According to PBE, CdNb2Se6 in P42/mnm (in the ZnNb2Se6 lattice) has an average nearest-neighbor distance of 2.529 Å and an average distance from the Cd site to its 6 nearest neighbors of 2.704 Å.

According to r²SCAN, a sheet of CdF2 (+3% biaxial strain in its plane) has a CBM effective mass of 0.54 m_e.

At the LDA level, Bi in P63/mmc shows an electronic density of states near the Fermi level (within about 0.2 eV) of 0.637 states/eV per atom and a mean magnitude of the group velocity on the Fermi surface of 11.15 10⁵ m/s.

At the HSE06@PBE level, Cs3AgO in P63/mmc (-3% equibiaxial strain in (10-10)) shows a calculated smallest direct gap of 2.567 eV.

At the PBE level, KSrHfBiO6 in F-43m shows an E_form of -2.22 eV per atom.

According to LDA, Ta3CN2 in R32 has a volume of 10.7 A^3/atom.

According to HSE06@PBE, LuTaO4 in P2/c has a calculated VBM–CBM gap of 6.30 eV.

At the PBE level, Ba2BiSbS6 in C2/m (remark: doubtful) shows an electronic density of states near the Fermi level (within about 0.2 eV) of 0.127 states/eV per atom.

According to PBEsol, GaFeO3 in R32 (remark: not the ground state) has a total magnetic moment per atom of 1.00 μB per atom. Experimentally, GaFeO3 (orthorhombic Pc2_1n, Pna21) has a saturation moment per atom of 0.09 μB (ceramic, 5 K, vibrating sample magnetometry).

According to PBEsol, CoFe2O4 in Fd-3m (-1% equibiaxial strain in (001)) has an electronic density of states near the Fermi level (within about 0.4 eV) of 0.803 states/eV per atom, a spin polarisation of the electronic states near the Fermi level of -92.01 %, a maximum site-projected spin moment of 2.139 μB, a strain-induced change in total energy of 1.402 meV/atom and a mean in-plane normal stress in the tension-positive convention of -2.172 GPa.

According to r²SCAN, gamma-MoC has an electronic density of states near the Fermi level (within about 0.2 eV) of 0.199 states/eV per atom and a mean magnitude of the group velocity on the Fermi surface of 5.772 10⁵ m/s.

At the PBE level, cubic GeTe in Fm-3m shows a cell length a of 6.015 Å, a theoretical density of 6.110 g/cm^3 and an average nearest-neighbor distance of 3.008 Å. When GeTe (Fm-3m) is measured, a = 6.01 Å (β, rock-salt, high-temperature phase, stable above 630-700 K) and the density is 6.14 g/cm³ (halite).